DFT results

In the lab, C18H18Br2N2O2 (P-1) at ambient pressure shows a volume of 10.70 Å³/atom (296 K, diffraction). When C₁₈H₁₈Br₂N₂O₂ (P1̄, #2) (at 2 GPa) is calculated with r²SCAN+D3(BJ), the volume is 9.0 Å³ per atom.
We ran HSE03 on LiSc4Ir2 (R-3m) and found that its volume is 19.1 Å³ per atom.